* tetragonal LiH₂N (I-4): vdW-DF-C09 ΔHf -0.67 eV/atom [lab value: formation enthalpy = -179.5 kJ/mol, or -0.4651 eV/atom (powder, 298.15 K, National Bureau of Standards selected thermochemical value)]
* orthorhombic Hg₇SSe₆ (Imm2): GGA-PBEsol ΔHf -0.19 eV/atom
* orthorhombic Ca₂Sc₂O₅ (Ima2): GGA-PBE ΔHf -3.21 eV/atom
* trigonal SnSi₅ (P3m1): DFT-LDA ΔHf 0.10 eV/atom